Task: estimate the SevenNet-0 (machine-learned potential) result for CNbTa in P31m.
Answer: formation energy -0.55 eV per atom

Task: estimate the DFT (PBEsol) result for Be2CdTe5Zn2 in R3m.
Answer: volume 26.7 Å³ per atom

Q: What does DFT (PBEsol) give for CuHfMoTi in F-43m?
A: The formation energy is -0.09 eV per atom.

Experimentally, In0.8Ga0.2N (alloy, P63mc) has a band gap of 0.98 eV (film, 10 K, photoluminescence).
Q: What does hybrid DFT (HSE06) give for ordered In0.8Ga0.2N in I-4?
A: The calculated smallest direct gap is 0.901 eV and the hole mass (harmonic mean over directions) is 0.214 m_e.